First-principles data

v2-sregTM predicts that Y2PdMn3Ga4 (space group P-4m2) has a calculated band gap of 0.00 eV. DFT-r2SCAN predicts that HgAl2Po4 (space group I-4) (+3% biaxial strain in the (001) plane) has an energy relative to the unstrained cell of 5.706 meV/atom and a mean in-plane stress, positive in tension of 0.832 GPa. DFT-HSE06 predicts that TaMo₂Se₂Te₄ (space group P3m1) (remark: doubtful: it includes the strain energy of another functional's geometry) has a formation energy of -0.53 eV per atom. HSE06+D3(BJ) predicts that 1T-SiTe2 (space group P-3m1) (+2.4% uniaxial strain along [1-100]) has a volume of 25.6 Å³ per atom. B1WC predicts that CdPbO₃ (space group R3̄) has a calculated band gap of 1.07 eV. DFT-r2SCAN predicts that SrMgZnSi₂ (space group P4₂/mmc) has a density of states within about 0.2 eV of the Fermi level of 0.239 states/eV per atom, a shear modulus (Hill average) of 44.17 GPa, a Young's modulus (Hill average) of 107.0 GPa, an elastic constant C11 of 122.5 GPa, an elastic constant C12 of 25.56 GPa and an elastic constant C13 of 35.71 GPa. DFT-r2SCAN predicts that KBe2BO3F2 (space group R32) has a formation energy of -3.07 eV per atom. vdW-DF3-opt1 gives MgLi₂SiS₄ (space group C2) (remark: doubtful: it includes the strain energy of another functional's geometry) an energy relative to the I-42m order of -7.029 meV/atom. DFT-r2SCAN gives AgBiSiSe4 (space group I-4) an electron effective mass of 0.51 electron masses. DFT-r2SCAN predicts that Be₃CdCu₃S₇ (space group R3m) has a volume of 17.0 Å³ per atom. rev-vdW-DF2 predicts that elemental selenium (space group C2/c) (+1% biaxial strain in (001), no Poisson relaxation) has an electron effective mass of 0.66 electron masses. PET-OMat-S (machine-learned potential) gives Ti4CoCu8Al3 (space group P4/mmm) (+1.6% biaxial strain in the (001) plane) a volume of 13.7 Å³ per atom. EAM (force field) predicts that Fe₃Co₂Ni (space group P3̄m1) has a shear modulus (Hill average) of 59.22 GPa, a Young's modulus (Hill average) of 158.9 GPa, an elastic constant C11 of 294.2 GPa, an elastic constant C12 of 120.9 GPa, an elastic constant C13 of 86.84 GPa and an elastic constant C33 of 330.0 GPa. DFT-r2SCAN predicts that CrPt₅P (space group P4/mmm) (ferromagnetic (100) sheets with alternating magnetization) has a magnetic moment of 0.00 μB per atom. DFT (LDA) gives iridium(IV) fluoride (space group Fdd2) (remark: doubtful: the smearing may have much effect on the result) a magnetic moment of 0.21 μB per atom. DFT-PBEsol gives ordered Cs₀.₅K₀.₅IO₃ (space group Pm) (+1.5% (001) biaxial strain) a calculated band gap of 2.55 eV. DFT-PBEsol predicts that BaLi₄GeSi₂ (space group P4/mmm) has a bulk modulus of 31 GPa. rVV10 gives COTe (space group R3m) (at 0.5 GPa) (remark: without LO-TO splitting) a highest zone-center phonon of 1872 cm⁻¹. DFT-HSE06 gives TiNi5 (space group Cmmm) (+1.5% biaxial strain in the (001) plane, other dimensions held) a density of states within about 0.2 eV of the Fermi level of 0.480 states/eV per atom, an energy relative to the unstrained cell of 6.906 meV/atom and a mean in-plane stress, positive in tension of 6.345 GPa. rev-vdW-DF2 predicts that Ti₃SiC₄ (space group P6̄m2) has a formation energy of 0.19 eV per atom. DFT-PBEsol predicts that ordered Cu₂Si₀.₅Ge₀.₅Te₃ (space group Cm) (-1.6% (100) biaxial strain) has a volume of 25.3 Å³ per atom. DFT-r2SCAN predicts that Mg₄Sn₃S₇ (space group Imm2) has a formation energy of -1.07 eV per atom. DFT-r2SCAN predicts that ordered Ti₂CTe₀.₅Se₀.₅ (space group P6̄m2) (same cell size and shape as Zr₄C₂TeSe) has a shear modulus (Hill average) of 47.97 GPa, a Young's modulus (Hill average) of 109.4 GPa, an elastic constant C11 of 149.6 GPa, an elastic constant C12 of 37.18 GPa, an elastic constant C13 of 2.15 GPa and an elastic constant C33 of 95.72 GPa. HSE06+D3(BJ) gives γ-selenious anhydride a calculated smallest direct gap of 5.262 eV. rSCAN gives MnGaGe (space group P4/nmm) (+2.4% (001) biaxial strain) a magnetic moment of 1.00 μB per atom. In the lab, unstrained MnGaGe (P4/nmm) shows a net moment of 0.553 μB/atom (at 4.2 K, from the saturation magnetisation). DFT (LDA) gives WSSe (space group Cm) a calculated band gap of 0.99 eV. Measurements on WSSe (P3m1) find an optical gap of 1.9 eV (film, 1 layer, 0 K, photoluminescence). DFT-HSE06 predicts that Ta₂IrAl₅ (space group C2/m) has an elastic Debye temperature of 346.0 K. M06-SX predicts that N (space group C2221) (at 2 GPa) has a calculated smallest direct gap of 10.15 eV and a median energy of the optical transitions of 14.44 eV. Experimentally, N2 (Pa-3) has an optical gap of 8.5 eV (film, 6 K, VUV absorption). GW (G0W0@r2SCAN) gives C₆H₈B₂O₄ (space group P1̄) (+1.2% (010) biaxial strain) a calculated band gap of 5.82 eV. DFT-HSE06 gives Li4Zn3 (space group I4/mmm) a calculated band gap of 0.00 eV. DFT-HSE06 gives Ru3Ge (space group Pm-3m) a magnetic moment of 1.01 μB per atom. DFT-PBEsol gives InMnGaCl₆ (space group P312) (FM spin arrangement) a formation energy of -1.04 eV per atom.